{"formula": "Sb4(P2Se6)3", "sg": "P21/c", "case": "(100) surface, ending in Se (out of 3 Se) over Sb, P, Se, 2 Se (out of 3 Se) and Se, from the bulk band edges", "xc": "r2SCAN+rVV10", "ionization potential [eV]": 5.60}
{"formula": "LaTmO3 (001)", "sg": "Pnma", "case": "terminated by 2 O, with O beneath, from the bulk band edges", "xc": "r2SCAN", "remark": "4f levels left out", "ionization potential [eV]": 5.66}
{"formula": "RbGd2CuS4 (001)", "sg": "Cmcm", "case": "RbCuS-terminated, with S beneath, from the bulk band edges", "xc": "HSE06", "ionization potential [eV]": 4.68}
{"formula": "double perovskite Ba2CoWO6 (100)", "case": "CoWO4-terminated, with O beneath, from the bulk band edges", "xc": "r2SCAN+U", "ionization potential [eV]": 6.28}
{"formula": "Ti2Ni2GaSb (101)", "sg": "I-42d", "case": "Ni-terminated, with TiSb, Ni and TiGa beneath, from the bulk band edges", "xc": "r2SCAN", "ionization potential [eV]": 4.45}
{"formula": "LaF3", "sg": "Pmmn", "case": "(010) surface, ending in half a plane of F over LaF, from the bulk band edges", "xc": "r2SCAN", "ionization potential [eV]": 8.73, "experiment": "LaF3 (P-3c1): ionisation energy 11.7 eV (film, ultraviolet photoemission threshold)"}
{"formula": "InGa3As4 (210)", "sg": "P-43m", "case": "As-terminated, with InGa beneath, from the bulk band edges", "xc": "HSE06", "ionization potential [eV]": 4.79}
{"formula": "CuCd2(PO4)2 (001)", "sg": "P-1", "case": "O-terminated, with O and Cd beneath, from the bulk band edges", "xc": "r2SCAN", "ionization potential [eV]": 6.58}